DFT results

We ran DFT (r2SCAN) on orthorhombic Mg4O5Zn [Immm] ((010) plane strained biaxially by -3%, remaining dimensions unchanged) and found that its mean distance to the nearest neighbour is 2.036 Å, its shortest distance from O to its first shell of neighbours is 2.023 Å and its longest distance from O to its first shell of neighbours is 2.106 Å.

When monoclinic Cu2SSc2SeTe2 [C2] is calculated with HISS, the volume is 22.2 Å³/atom.

We ran r2SCAN+rVV10 on monoclinic Cl2F2Mo [P2/c] (P = 4.5 GPa) (remark: without LO-TO splitting) and found that its highest zone-center phonon is 569 cm-1.

We ran DFT (PBEsol) on monoclinic Cu2S3Ti [C2/m] and found that its elastic Debye temperature is 339.5 K.

When orthorhombic IrRhW2 [Pmm2] is calculated with DFT (PBEsol), the lowest optical phonon at the zone centre (negative if imaginary) is 94.70 cm⁻¹, the electron-phonon coupling constant λ is 0.442 and the electrons' mean free path at 300 K is 7.517 nm.

We ran HISS on HfZrCrMo3 [R3m] and found that its volume is 17.1 Å³/atom.

When monoclinic AlAsBiTe4Tl [P2/m] is calculated with DFT (LDA) (remark: doubtful: the cell and its end members may not have kept one structure), the energy of mixing from Tl2BiAsTe4 and Al2BiAsTe4 in the P2/m structure is 56.35 meV/atom.

We ran DFT (LDA) on ScInGaN3 [P3m1] and found that its electron effective mass is 0.35 m_e.

When monoclinic Ca2Cu4SeTe3 [Cm] is calculated with DD-r2SCANH, the computed smallest direct gap is 1.691 eV.

When D022 TaPt3 [I4/mmm] is calculated with DFT (PBEsol), the lowest optical phonon at the zone centre (negative if imaginary) is 117.3 cm⁻¹, the resistivity from phonons at 300 K (in the basal plane) is 14.41 μΩ cm, the resistivity from phonons at 300 K (along c) is 9.691 μΩ cm, the electron-phonon coupling constant λ is 0.226 and the electrons' mean free path at 300 K is 12.39 nm.

When cubic cadmium sulfide [F-43m] is calculated with DFT (r2SCAN) (remark: without LO-TO splitting), the highest zone-center phonon is 230 cm-1. In experiments on CdS (F-43m), the highest zone-centre phonon is 246 cm⁻¹ (film, 4.1 nm, 100 K, in situ resonant Raman).

When tetragonal LiNSeSr2 [P4/mmm] is calculated with DFT (PBEsol), the formation energy is -1.17 eV/atom.